Simulation summary

Cl6 Li2 Te1 (P-31m, No. 162) by r2SCAN+D4 => ρ_calc 2.78 g/cm³, ΔE vs. competing phases 10 meV per atom
B1 Ga15 N16 (Im-3m, No. 229), (411) surface plane by r2SCAN (remark: perhaps lowered by a distortion) => surface energy γ 0.62 J m-2
Hf1 Mg16 P32 Sn15 (I-4, No. 82) by r2SCANh => formation energy -0.45 eV per atom
Ag1 B1 S2 (I-42d, No. 122), Mg-on-B substitution by the study of a defect (r2SCAN, against HSE06's band edges) => ΔEf of the defect at midgap under optimal growth conditions for its formation 0.22 eV
In2Se5 (C2), (10-1) surface by r2SCAN+rVV10 => surface energy γ 0.18 J m-2
Te3 Tl2 (C2/c, No. 15) by HSE06 => computed direct gap Eg^dir 1.18 eV, computed band gap with SOC 0.84 eV [lab value: band gap = 0.7 eV (single crystal, conductivity and Hall effect), band gap = 0.7 eV]
pyrochlore Bi₂Sn₂O₇ (Fd-3m, No. 227) by HSE06 => computed band gap 3.84 eV [lab value: Bi2Sn2O7 (phase not stated): optical gap = 2.75 eV (Tauc plot, hydrothermal powder, UV-vis diffuse reflectance)]
Bi1 Cs3 Hg6 (R3m, No. 160) by r2SCAN+rVV10 => bulk modulus B0 14 GPa
Hf2 N3 Y2 (R-3m, No. 166) by r2SCAN (remark: the magnetic order is undecided) => magnetization M 0.07 μB per atom
Al1 As1 S1 Zn1 (R3m, No. 160) by HSE06+D3 => V/N 20.7 A^3/atom
uzonite (As₄S₅), Bi-on-As substitution by r2SCAN+rVV10, against HSE06's band edges => donor ionization energy ΔED from the conduction band edge 2.37 eV, distance of the deepest charge transition level from the closer band edge 0.16 eV
Ca2 Cd2 P3 (C2/m, No. 12) by an optimally tuned hybrid (PBE-based, with a spin-orbit correction) => computed Eg^dir − Eg (optimally tuned hybrid) 0.12 eV
Mn3(BO3)2 (Pnnm) by HSE06 => magnetization M 0.00 μB per atom
Co4 Fe1 (R-3m, No. 166), elements: metals by r2SCAN => formation energy of the most stable exchange antisite pair -0.05 eV
Ca7Ce8Re8MnH48 (F-43m) by r2SCAN => V/N 10.9 A^3/atom
Sn4 Ti7 (R-3m, No. 166), (02-21) surface plane by r2SCAN (remark: on (02−21)) => r2SCAN H₂O(g) dissociative chemisorption barrier 0.00 eV
FeTiO3 (R3c) by HSE06 => V/N 10.4 A^3/atom [lab value: FeTiO3 (R-3): volume = 10.53 Å³/atom (diffraction)]
Ag2ZnIn2S5 (Cm) by r2SCAN+rVV10 => V/N 23.1 A^3/atom
Mo3 Nb8 O32 Rh1 (P1, No. 1) by r2SCAN => bulk modulus B0 137 GPa
S-MgCuAl₂ by r2SCAN => shear modulus of elasticity 53 GPa, elastic modulus 132 GPa
Na1 Nb6 Te8 (P-3, No. 147) by r2SCAN+rVV10 => shear modulus of elasticity 45 GPa, elastic modulus 111 GPa
Ti6Ge5 (Ibam), (001) surface by LDA => surface energy γ 1.97 J m-2
Cu1 K1 S3 Th1 (Cmcm, No. 63) by HSE06 => computed direct gap Eg^dir 3.10 eV, computed band gap with SOC 3.06 eV, ρ_calc 4.69 g/cm³, ΔE vs. competing phases -29 meV per atom [lab value: band gap = 2.95 eV (optical measurement)]
Cr2UO6 (P-31m) by r2SCAN => largest atomic magnetic moment 2.29 Bohr magnetons, Js 0.00 T, energy of the lowest non-ferromagnetic order relative to the ferromagnetic state -50 meV per magnetic atom